Experimentally, PtSn (P63/mmc) has a volume of 19.81 Å³/atom (diffraction).
Q: What does GGA-PBEsol give for NiAs-type PtSn?
A: The V/N is 20 A^3/atom.

In experiments on unstrained HfO2 (phase not stated), the band gap is 5.55 eV.
Task: estimate the PBE0@PBE result for t-HfO2 ((001) plane strained biaxially by +1%).
Answer: calculated VBM–CBM gap 7.1 eV

Q: What does GGA-PBEsol give for orthorhombic ZnGeN2 (Pna21) ((001) plane strained biaxially by -3%) (remark: doubtful)?
A: The elastic strain energy is 28.05 meV atom⁻¹.

Q: What does MACE-MPA-0 (machine-learned potential) give for Mg4PbSi (R3m) (remark: without LO-TO splitting)?
A: The highest-frequency Γ mode without LO–TO splitting is 232 1/cm.

Q: What does WC give for Au2 O4 Sn1 Zn1 (P-3m1)?
A: The density of states within about 0.2 eV of the Fermi energy is 0.662 states/eV per atom.

Task: estimate the PET-MAD-S 1.6 (machine-learned potential) result for Ge2 Sc2 Se5 (P-3m1) (remark: doubtful: it includes the strain energy of another functional's geometry).
Answer: heat of formation -1.1 eV/atom

Task: estimate the PET-MAD-S 1.6+D3(BJ) (machine-learned potential) result for Bi4AsTe4Cl (C2/m) (-2% biaxial strain in the (100) plane).
Answer: elastic strain energy 5.012 meV atom⁻¹ and average in-plane stress (σ_xx + σ_yy)/2 (tensile > 0) -1.246 GPa

As measured, KCl (Fm-3m) has a = 6.28 Å (298 K, x-ray diffraction) and a density of 1.9865 g/cm³.
Q: What does r2SCAN meta-GGA give for rock-salt KCl (Fm-3m)?
A: The length of lattice vector a is 6.289 Å, the crystal density is 1.991 g/cm3, the mean distance to the closest neighbouring atom is 3.144 Å, the shortest bond length from Cl to its first coordination sphere is 3.144 Å and the largest Cl–ligand distance in the first coordination shell is 3.144 Å.

Q: What does vdW-DF-C09 give for Co2 Fe2 N1 (P4/mmm)?
A: The magnetic moment is 1.6 μ_B/atom.

Q: What does GGA-PBEsol give for InAl5As6 (P3m1) (+1.2% shear strain between [1-100] and [11-20])?
A: The mean distance to the closest neighbouring atom is 2.467 Å, the shortest bond length from In to its first coordination sphere is 2.561 Å and the largest In–ligand distance in the first coordination shell is 2.626 Å.

Q: What does PET-OMat-S (machine-learned potential) give for AgGeN (P63mc)?
A: The heat of formation is 0.3 eV/atom.

Q: What does GGA-PBEsol give for Mn1 O3 Zr1 (R-3) (remark: doubtful)?
A: The orientationally averaged effective hole mass (harmonic average) is 3.778 mₑ.

Q: What does GGA-PBEsol give for V1 W1 (I41/amd) ((001) plane strained biaxially by -3%)?
A: The strain along the (001) plane normal is 3.078 %.

Task: estimate the rigid-ion Morse (force field) result for Co3 Mg2 O5 (Imm2).
Answer: V/N 12 A^3/atom

Task: estimate the DFT-LDA result for MgCdZn2Te4 (Cm) (+1.5% biaxial strain in the (001) plane).
Answer: V/N 31 A^3/atom

Task: estimate the GGA-PBE result for Fe4 Si2 Y1 (Pmn21).
Answer: length of lattice vector a 3.751 Å, b lattice parameter 7.164 Å and c-axis length 7.055 Å

Task: estimate the GGA-PBE result for zinc-blende CdTe.
Answer: E − E_rocksalt -179.5 meV atom⁻¹

Q: What does GGA-PBE give for rock-salt LiCl (under uniaxial strain of -1.6% in the [001] direction)?
A: The elastic strain energy is 0.585 meV atom⁻¹ and the uniaxial normal stress (compression negative) is -0.706 GPa.

Task: estimate the r2SCAN meta-GGA result for YSc4GaN6 (Cm).
Answer: electron effective mass m* 0.30 mₑ

Q: What does r2SCAN meta-GGA give for Nb1 O4 V1 (Cmmm) (under uniaxial strain of +2.25% in the [001] direction)?
A: The length of lattice vector a is 6.504 Å, the b lattice parameter is 6.599 Å, the c-axis length is 3.086 Å, the crystal density is 5.210 g/cm3, the mean distance to the closest neighbouring atom is 1.984 Å and the shortest bond length from Nb to its first coordination sphere is 1.961 Å.

Q: What does GGA-PBEsol give for Sc2AlInN4 (Pmm2)?
A: The crystal density is 5.471 g/cm3, the mean distance to the closest neighbouring atom is 2.168 Å, the length of lattice vector a is 3.138 Å, the b lattice parameter is 4.472 Å, the c-axis length is 6.224 Å and the mean Al-site bond distance (CN = 6) is 2.170 Å.

Task: estimate the DFT-LDA result for wurtzite InAs ((11-20) plane strained biaxially by -0.5%).
Answer: elastic strain energy 0.450 meV atom⁻¹ and average in-plane stress (σ_xx + σ_yy)/2 (tensile > 0) -0.535 GPa

Q: What does r2SCAN meta-GGA give for an ultrathin sheet of Hf1 Sr1 Te6 (isotropic in-plane strain of +1%) (remark: doubtful)?
A: The workfunction is 5.3 eV.

Q: What does PET-OMat-S (machine-learned potential) give for C1 Ge8 Pb3 (Pm)?
A: The modulus of rigidity (Hill average) is 14.81 GPa, the Hill-averaged Young's modulus is 40.14 GPa, the ν_VRH is 0.355, the polycrystalline longitudinal sound velocity is 3.178 km/s, the transverse sound velocity v_t of the polycrystalline aggregate is 1.506 km/s and the Debye temperature Θ_D from the average sound velocity is 170.9 K.

Task: estimate the SevenNet-0 (machine-learned potential) result for Zr2CN (C2/c).
Answer: heat of formation -1.3 eV/atom

Q: What does HSE06 hybrid DFT give for B20 CoSi (ε = -4.5% along [110], all other strain components zero)?
A: The calculated VBM–CBM gap is 0.0 eV.

Task: estimate the CHGNet 0.3.0 (machine-learned potential) result for Nb1 O6 Ta2 (P-3m1) ((0001) plane strained biaxially by +1.2%).
Answer: lowest zone-center optical phonon frequency (negative if imaginary) 69.23 1/cm

Task: estimate the MACE-MPA-0 (machine-learned potential) result for TiCoGe (P-62m) (+0.8% biaxial strain in the (0001) plane).
Answer: elastic strain energy 0.970 meV atom⁻¹ and average in-plane stress (σ_xx + σ_yy)/2 (tensile > 0) 1.377 GPa

Q: What does SCAN give for Hf1 O8 Ti2 V1 (Cmm2)?
A: The magnetic moment is 0.1 μ_B/atom.

Q: What does GGA-PBE give for Al3 Cu1 Ni1 (P3m1)?
A: The ρ_0λ along c is 18.36 10⁻¹⁶ Ω m².

Task: estimate the GGA-PBEsol result for C3 N4 Nb5 V2 (Imm2) ((001) plane strained biaxially by +2.4%).
Answer: largest C–ligand distance in the first coordination shell 2.216 Å and strain along the (001) plane normal -1.784 %

Q: What does GGA-PBE give for ordered SiS0.5Se1.5 (C2)?
A: The heat of formation is -0.5 eV/atom.